At the MACE-MPA-0 (machine-learned potential) level, Na2O (Pnma) shows a cell volume per atom of 13.8 Å³ per atom. As measured, Na2O (Fm-3m) has a volume of 14.25 Å³/atom (diffraction).
According to DFT-r2SCAN, Hf2WTiO8 (C222) has a cell volume per atom of 13.0 Å³ per atom.